{"formula": "W2TiMoS8", "sg": "P3m1", "case": "V substituting for Mo, 1 in 4", "xc": "DFT-LDA", "N(E) within ~0.4 eV of EF [states/eV per atom]": 0.206}
{"formula": "ordered YHfZn1.75Cd0.25", "sg": "I4/mmm", "case": "middle pair", "xc": "DFT (r2SCAN)", "N(E) within ~0.4 eV of EF [states/eV per atom]": 0.625, "binding energy Eb of the defect pair (negative for attraction) [eV]": -0.078}
{"formula": "Ag2CuSn", "sg": "P4/mmm", "case": "Cu_Sn⁰, supercell size: 32 atoms", "xc": "hybrid DFT (HSE06)", "N(E) within ~0.4 eV of EF [states/eV per atom]": 0.231}
{"formula": "MgZnSn", "sg": "Cmc2_1", "case": "In_Zn, sublattice concentration 1/8", "xc": "hybrid DFT (HSE06)", "N(E) within ~0.4 eV of EF [states/eV per atom]": 0.250}
{"formula": "La2Au3ZnGa4", "sg": "P-4m2", "case": "Ge substituting for Ga (site 1 of 3), 1 in 16", "xc": "HISS", "N(E) within ~0.4 eV of EF [states/eV per atom]": 0.340}
{"formula": "La2Cu4Ga3Sn", "sg": "C222", "case": "Si_Ga (5-fold site), sublattice concentration 1/9", "xc": "hybrid DFT (HSE06)", "N(E) within ~0.4 eV of EF [states/eV per atom]": 0.405}
{"formula": "LaY2InO", "sg": "P4/mmm", "case": "La_In⁰, supercell size: 30 atoms", "xc": "hybrid DFT (HSE06)", "N(E) within ~0.4 eV of EF [states/eV per atom]": 0.562}
{"formula": "ordered HfS1.25Te0.75", "sg": "Pm", "case": "Sb_Te (site 3 of 3), sublattice concentration 1/6", "xc": "SCAN+rVV10", "N(E) within ~0.4 eV of EF [states/eV per atom]": 0.160}
{"formula": "Ti2NbZn", "sg": "P4/mmm", "case": "vanadium substitutional on Nb, sublattice concentration 1/8", "xc": "r²SCAN+SOC", "N(E) within ~0.4 eV of EF [states/eV per atom]": 0.978}
{"formula": "WIr2Rh", "sg": "Amm2", "case": "neutral Rh-on-W antisite (site 2 of 2), 32-atom cell", "xc": "HSE12s", "N(E) within ~0.4 eV of EF [states/eV per atom]": 0.590}
{"formula": "Ti8MoSi3C3", "sg": "Cm", "case": "middle pair", "xc": "DFT-LDA", "N(E) within ~0.4 eV of EF [states/eV per atom]": 0.559}
{"formula": "A15 V3Sn", "case": "Rh_Sn, sublattice concentration 1/8", "xc": "DFT (PBEsol)", "N(E) within ~0.4 eV of EF [states/eV per atom]": 1.260}
{"formula": "Hf2Pt3Ni3", "sg": "P6_3/mmc", "case": "Va_Pt⁰, supercell size: 48 atoms", "xc": "AM05", "N(E) within ~0.4 eV of EF [states/eV per atom]": 0.242}
{"formula": "Heusler TiCo2Al", "xc": "optB86b-vdW", "N(E) within ~0.4 eV of EF [states/eV per atom]": 0.598, "spin polarization near the Fermi level [%]": 36.82, "maximum spin magnetic moment on a single atom [μB]": 0.557, "experimental value": "ordered moment = 0.35 μB (for Co)"}
{"formula": "W2MoVS8", "sg": "Imm2", "case": "P_S (site 3 of 4), sublattice concentration 1/16", "xc": "HSE06+D3(BJ)", "remark": "doubtful: the cells may differ in a second way, such as a distortion that only some of them made, so their differences needn't come from the stated change", "N(E) within ~0.4 eV of EF [states/eV per atom]": 0.222}
{"formula": "A15 Ta3Sn", "case": "Mg_Sn, sublattice concentration 1/8", "xc": "r²SCAN+rVV10+SOC", "N(E) within ~0.4 eV of EF [states/eV per atom]": 1.010}
{"formula": "manganese gallium nitride", "sg": "R-3m", "case": "C_N, sublattice concentration 1/7", "xc": "DFT (PBEsol)", "remark": "doubtful: the average over energy may be far from the value at the Fermi level itself, and can even change the other way", "N(E) within ~0.4 eV of EF [states/eV per atom]": 0.778, "spin polarization near the Fermi level [%]": -16.68}
{"formula": "Zr3Ti4As4", "sg": "Immm", "case": "Zr_i⁰, supercell size: 33 atoms", "xc": "DFT (r2SCAN)", "N(E) within ~0.4 eV of EF [states/eV per atom]": 0.561}
{"formula": "WNi6Ga", "sg": "P4/mmm", "case": "Va_Ga⁰, supercell size: 32 atoms", "xc": "HSEsol", "N(E) within ~0.4 eV of EF [states/eV per atom]": 0.400}
{"formula": "Ta6Nb", "sg": "R-3", "xc": "hybrid DFT (HSE06)", "N(E) within ~0.4 eV of EF [states/eV per atom]": 1.101}
{"formula": "Sr8In2P", "sg": "P-1", "case": "In_i⁰, supercell size: 33 atoms", "xc": "DFT (PBEsol)", "N(E) within ~0.4 eV of EF [states/eV per atom]": 0.890}
{"formula": "In4Ga2N3As3", "sg": "P3m1", "case": "Cd_In (site 4 of 4), sublattice concentration 1/16", "xc": "DFT-LDA", "N(E) within ~0.4 eV of EF [states/eV per atom]": 0.153}
{"formula": "Sc3Zn4Si2", "sg": "P31m", "case": "Ge_Si, sublattice concentration 1/6", "xc": "hybrid DFT (HSE06)", "N(E) within ~0.4 eV of EF [states/eV per atom]": 0.294}
{"formula": "VPt3", "sg": "P6_3/mmc", "case": "Ag_Pt, sublattice concentration 1/18", "xc": "HISS", "remark": "doubtful: the cells may be in different spin or electronic states, so their differences needn't come from the stated change", "N(E) within ~0.4 eV of EF [states/eV per atom]": 0.453, "spin polarization near the Fermi level [%]": 25.45, "total spin magnetic moment of the cell [μB]": 9.642, "maximum spin magnetic moment on a single atom [μB]": 1.959}